crystal & space group & system & expt. & method & remark & result \\
\hline
NiInSe2 & P-6m2, no. 187 & - & - & MACE-MPA-0 (machine-learned potential) & - & mean atomic volume 21.7 Å³ per atom \\
CdAgKS2 & P2/c, no. 13 & - & - & PBEsol & - & shear sound speed (polycrystalline) 1.445 km/s; θD from elastic constants 163.6 K \\
SnTi2PbO6 & R3m, no. 160 & - & - & MACE-MPA-0+D3(BJ) (machine-learned potential) & - & formation energy per atom -2.50 eV/atom \\
AlIn2PSb2 & I-4m2, no. 119 & - & - & PBEsol & - & θD from elastic constants 247.3 K \\
VMgO3 & Cmcm, no. 63 & - & - & r2SCAN & - & softest optical mode frequency at q = 0 (negative if unstable) 92.32 cm-1 \\
IrRuNb & P6_3/mmc, no. 194 & - & - & vdW-DF-cx & - & average DOS within approximately ±0.2 eV of the Fermi level 0.630 states/eV per atom \\
In4PAs2Sb & I-42m & - & - & r2SCAN & - & mean atomic volume 29.3 Å³ per atom \\
MgSe & P42/mnm & +0.8% biaxial strain in the (100) plane & - & r2SCAN & - & static εr 6.6 \\
In2SeS & R3m, no. 160 & - & - & PBEsol on HSE06 bands + spin-orbit coupling & - & directionally averaged electron mobility at 300 K 719.7 cm² V⁻¹ s⁻¹; in-plane (basal) electron mobility at 300 K 624.8 cm² V⁻¹ s⁻¹; electron mobility (∥ c, 300 K) 909.7 cm² V⁻¹ s⁻¹; directionally averaged hole mobility at 300 K 90.83 cm² V⁻¹ s⁻¹; hole mobility perpendicular to the c axis at 300 K 30.03 cm² V⁻¹ s⁻¹; hole mobility along the c axis at 300 K 212.4 cm² V⁻¹ s⁻¹ \\
Cu4NiCo & P2/m, no. 10 & - & - & PBEsol+SOC & - & average DOS within approximately ±0.4 eV of the Fermi level 0.769 states/eV per atom; maximum atom-resolved spin moment 1.515 Bohr magnetons; largest single-atom μ_orb (magnitude) 0.108 Bohr magnetons \\
Tl2HfCl2Br4 & C2/m & - & - & PBEsol & - & formation energy per atom -1.39 eV/atom \\
Al2PAs & P3m1, no. 156 & in the Ga2PAs lattice & - & HSE06 & - & theoretical lowest direct bandgap 2.686 eV \\
aluminum oxide chloride (AlOCl) & Pmmn, no. 59 & - & volume = 16.71 Å³/atom (diffraction) & r²SCAN+D3(BJ) & - & mean atomic volume 14.6 Å³ per atom \\
GaB2N3 & P3m1, no. 156 & - & - & HSE12 & - & mean atomic volume 7.5 Å³ per atom \\
Ca6ZrS8 & Fm-3m & - & - & HSE06 & - & theoretical energy gap 3.10 eV \\
antifluorite distrontium silicide & - & - & Sr2Si (Pnma): volume = 33.35 Å³/atom (diffraction) & revTPSS & - & mean atomic volume 37.0 Å³ per atom \\
Y3Sc4N7 & R3m, no. 160 & - & - & r2SCAN & - & ρ_calc 5.059 g/cm3; average nearest-neighbor distance 2.324 angstrom; length of lattice vector a 3.306 angstrom; c-axis lattice parameter 56.66 angstrom; ⟨dNN⟩ (Y site, 6-fold coordination) 2.392 angstrom \\
MoVSi3Ge & Cm, no. 8 & - & - & PBEsol & - & mean atomic volume 13.3 Å³ per atom \\
AgTi & Pmma, no. 51 & ε_biax = +2.4% in the (010) plane & - & HSE06 & doubtful & ΔE vs. the undeformed cell 11.84 meV atom⁻¹ \\
PdSrAs & P6_3/mmc, no. 194 & - & - & LDA & - & average DOS within approximately ±0.2 eV of the Fermi level 0.711 states/eV per atom \\
Ni4PdCo & P3m1, no. 156 & - & - & PET-OMat-S (machine-learned potential) & - & softest optical mode frequency at q = 0 (negative if unstable) 64.07 cm-1 \\
Zr3Ca2SrN6 & C2/m, no. 12 & - & - & HSE03 & - & longitudinal sound velocity vl (polycrystalline) 7.994 km/s; shear sound speed (polycrystalline) 4.873 km/s; θD from elastic constants 670.5 K \\
Ga2PSb & R3m, no. 160 & ε_biax = +2.4% in the (0001) plane & - & revPBE0+SOC & - & theoretical lowest direct bandgap 0.582 eV; ΔE vs. the undeformed cell 12.47 meV atom⁻¹; mean biaxial stress (tension positive) 3.222 GPa \\
GaNi6As & P4/mmm, no. 123 & - & - & N12 & - & average DOS within approximately ±0.2 eV of the Fermi level 0.680 states/eV per atom \\